Calculated properties

Ca4PTe2Cl in I4/mmm
functional: r2SCAN50
theoretical smallest direct gap: 4.814 eV

CdInAlSe3Te in P1, +2.4% [100] uniaxial strain
functional: hybrid DFT (HSE06)
theoretical band gap: 2.1 eV

Co4Si in I4/m, -0.5% [001] uniaxial strain
functional: BEEF-vdW
density of states within about 0.2 eV of the Fermi level: 1.307 states/eV per atom
spin polarisation near the Fermi level: -61.70 %
largest spin moment on one atom: 1.243 μB

chalcopyrite MgSiAs2 in I-42d
functional: SevenNet-l3i5+D3(BJ) (machine-learned potential)
remark: without LO-TO splitting
highest zone-center phonon: 375 cm⁻¹

ε-iron, biaxial ε∥ = -0.75%, (11-20) plane
functional: hybrid DFT (HSE06)
theoretical band gap: 0.0 eV
experiment: unstrained Fe (Im-3m): band gap = 0 eV (a metal, no gap)

SnGe2N4 in Imma, biaxial ε∥ = +0.5%, (010) plane
functional: PET-OMat-S (machine-learned potential)
volume: 11 Å³ per atom

antiperovskite Mg3NSb, under an applied pressure of 5 GPa
functional: DFT (r2SCAN)
lattice constant a: 4.266 Å
density: 4.462 g/cm³
mean distance to the nearest neighbour: 2.310 Å
shortest distance from N to its first shell of neighbours: 2.133 Å
longest distance from N to its first shell of neighbours: 2.133 Å
change in volume: -5.016 %

GdSnS in P4/nmm
functional: DFT (PBEsol)
magnetic moment: 2.3 μB per atom

Rb2KI3 in P-3m1
functional: DFT (PBEsol)
formation energy: -1.6 eV per atom

SbSO3F in P21/m
functional: DFT (r2SCAN)
volume: 17 Å³ per atom

W3NbRh2 in Fmm2
functional: BEEF-vdW
volume: 16 Å³ per atom

V2MoCr in Fm-3m, +1.5% [110] uniaxial strain
functional: BLYP
density of states within about 0.2 eV of the Fermi level: 0.855 states/eV per atom
mean Fermi velocity: 5.106 10⁵ m/s
energy relative to the unstrained cell: 1.143 meV/atom
uniaxial stress, positive in tension: 1.619 GPa

α-tungsten trioxide in P4/ncc, uniaxial ε_[110] = +3%, ε⊥ = 0
functional: AM05
energy relative to the unstrained cell: 12.63 meV/atom
uniaxial stress, positive in tension: 9.789 GPa

ZnCdAt4 in P2221, +3.6% shear strain between [010] and [001]
functional: DFT (PBEsol)
remark: without LO-TO splitting
highest zone-center phonon: 171 cm⁻¹

Be2Pb3S3Se2 in R-3m
functional: hybrid DFT (HSE06)
theoretical band gap: 0.0 eV

WTaAl10 in P312
functional: DFT (r2SCAN)
theoretical band gap: 0.0 eV

LaMn2Ge2N in Cmmm, +2% (001) biaxial strain, out-of-plane dimension fixed
functional: hybrid DFT (HSE06)
density of states within about 0.4 eV of the Fermi level: 0.382 states/eV per atom
largest spin moment on one atom: 3.920 μB
energy relative to the unstrained cell: 8.091 meV/atom
mean in-plane stress, positive in tension: 3.636 GPa

VAl in Cmmm
functional: vdW-DF-cx
formation energy: -0.2 eV per atom

Tl2HfBr2I4 in C2/m
functional: DFT (LDA)
hole mass (harmonic mean over directions): 0.704 m_e

AgNi2InSb in P3m1
functional: DFT (PBEsol)
remark: without LO-TO splitting
highest zone-center phonon: 241 cm⁻¹

In4AlP3Sb2 in Imm2
functional: HISS
electron effective mass: 0.10 electron masses

orthorhombic yttrium orthoaluminate, biaxial ε∥ = -1.6%, (001) plane
functional: LAK
theoretical band gap: 6.3 eV

TiSTe in R-3m
functional: rev-vdW-DF2
density of states within about 0.2 eV of the Fermi level: 0.437 states/eV per atom

BaB2GeO6 in R-3, +0.75% [0001] uniaxial strain
functional: DFT (r2SCAN)
remark: without LO-TO splitting
highest zone-center phonon: 1239 cm⁻¹

Ba2SrAs2 in P-3m1
functional: N12
volume: 35 Å³ per atom

VAuGa in P-62m
functional: hybrid DFT (HSE06)
remark: not the ground state
density of states within about 0.2 eV of the Fermi level: 0.306 states/eV per atom
spin polarisation near the Fermi level: 41.02 %
largest spin moment on one atom: 2.546 μB

NaAuCdS2 in P3m1
functional: DFT (r2SCAN)
density: 5.898 g/cm³
mean distance to the nearest neighbour: 2.607 Å
lattice constant a: 4.185 Å
lattice constant c: 7.359 Å
mean distance from the Au site to its 3 nearest neighbours: 2.416 Å

Pt2Mo-type MoNi2 in Immm
functional: DFT (r2SCAN)
lowest optical phonon at the zone centre (negative if imaginary): 155.0 cm⁻¹

LaBiAl2O6 in R3, +3% (0001) biaxial strain, out-of-plane dimension fixed
functional: DFT (r2SCAN)
mean distance to the nearest neighbour: 2.031 Å
shortest distance from Al to its first shell of neighbours: 1.904 Å
longest distance from Al to its first shell of neighbours: 2.005 Å

V2HfWS8 in Pmm2
functional: DFT (r2SCAN)
density of states within about 0.4 eV of the Fermi level: 0.343 states/eV per atom
spin polarisation near the Fermi level: 25.79 %
largest spin moment on one atom: 0.975 μB

YWO4 in Cmmm, biaxial ε∥ = -3%, (001) plane
functional: DFT (r2SCAN)
lattice constant a: 6.596 Å
lattice constant b: 6.733 Å
lattice constant c: 3.373 Å
density: 7.465 g/cm³
mean distance to the nearest neighbour: 1.982 Å
shortest distance from O to its first shell of neighbours: 1.863 Å

monoclinic tungsten diphosphide, [100]–[010] shear strain: +3.6%
functional: PET-OMAD-S (machine-learned potential)
energy relative to the unstrained cell: 6.037 meV/atom
shear stress: 3.773 GPa